Crystal & Space group & Theory & Shear modulus [GPa] & Young's modulus [GPa] & experimental value \\
\hline
indium(III) selenide & P-3m1 & r2SCAN+rVV10 & 18 & 47 & - \\
BaNi9 & P-3 & r2SCAN meta-GGA & 23 & 61 & - \\
tungsten monoxide & P42/mmc & r2SCAN+U & 65 & 171 & - \\
Ti8Co2ZnC8 & I4/mmm & r2SCAN meta-GGA & 153 & 377 & - \\
LiGa2SbSe2 & I-4m2 & r2SCAN+rVV10 & 23 & 59 & - \\
KCoPO4·H2O & Pc & r2SCAN+U & 26 & 67 & - \\
Ni4B3 & C2/c & r2SCAN meta-GGA & 101 & 265 & - \\
D022 VPd3 & I4/mmm & r2SCAN meta-GGA & 76 & 202 & VPd3 (alloy, Fm-3m): shear modulus 68.5 GPa (ultrasonic sound velocities at 10 MHz) \\